DFT results

## C20H14N2 (P-1), 1 GPa
rVV10 results
mean atomic volume: 8.5 Å3/atom
expt.: C20H14N2 (P-1) at ambient pressure: volume 9.23 Å³/atom (293 K, diffraction)

## C16H10ZnN4S4 (C2), +2% isotropic strain within the (010) plane
r2SCAN+D3(BJ) results
mean atomic volume: 12.2 Å3/atom

## Au3InBi (P3m1), +2% isotropic strain within the (0001) plane
r2SCAN results
mean atomic volume: 23.5 Å3/atom

## SrPtIn (Pnma)
PBEsol results
mean atomic volume: 23.8 Å3/atom

## Y8Pd (P-62m), -0.8% isotropic strain within the (0001) plane
MACE-MPA-0 (machine-learned potential) results
mean atomic volume: 30.0 Å3/atom

## Ta2W3C2N3 (Amm2)
r2SCAN results
mean atomic volume: 10.6 Å3/atom

## InB2N3 (P63/m), 1 GPa
optB88-vdW results
mean atomic volume: 11.0 Å3/atom

## SnCd3STe3 (P3m1), -1.6% isotropic strain within the (11-20) plane
MS0 results
mean atomic volume: 33.1 Å3/atom

## MgCdZnSe2S (P21)
SevenNet-l3i5 (machine-learned potential) results
mean atomic volume: 25.5 Å3/atom

## Si2CSn (Pmm2), 1.5 GPa
r2SCAN results
mean atomic volume: 16.8 Å3/atom

## Ni3Cu3Sn2 (Pmmm)
r2SCAN results
mean atomic volume: 13.2 Å3/atom

## Hf5Fe (C2/m), uniaxially strained by +1.5% along [001]
MACE-MPA-0 (machine-learned potential) results
mean atomic volume: 20.0 Å3/atom

## Na3RuF7 (Cm)
PBEsol results
mean atomic volume: 13.9 Å3/atom

## delta-VPO5
WC results
mean atomic volume: 12.4 Å3/atom
expt.: VPO5 (Pnma): volume 11.87 Å³/atom (diffraction)

## RhCuAl2 (P4/mmm)
r2SCAN results
mean atomic volume: 13.1 Å3/atom

## Pt2NiIrAl6 (P3m1)
r2SCAN+rVV10 results
mean atomic volume: 15.2 Å3/atom

## Ti3AlC2 MAX phase, -3% isotropic strain within the (11-20) plane
r2SCAN+D3(BJ) results
mean atomic volume: 11.9 Å3/atom

## FePd2Co2Pt4 (Cm)
EAM (force field) results
mean atomic volume: 13.5 Å3/atom

## Pb3HgS4 (Pmm2)
PET-OMat-S (machine-learned potential) results
mean atomic volume: 26.5 Å3/atom

## Li2LuMnSe4 (P2/m)
PBEsol results
mean atomic volume: 19.8 Å3/atom

## Cd4IrAuIn2 (P-6m2)
PBEsol results
mean atomic volume: 20.2 Å3/atom

## Fe3GaIn2 (P4/mmm)
PBEsol results
mean atomic volume: 14.4 Å3/atom

## GaAl5As6 (Pmm2)
GFN1-xTB (tight binding) results
mean atomic volume: 22.0 Å3/atom

## Sc2Al2GaN5 (R-3m)
PBEsol0 results
mean atomic volume: 9.5 Å3/atom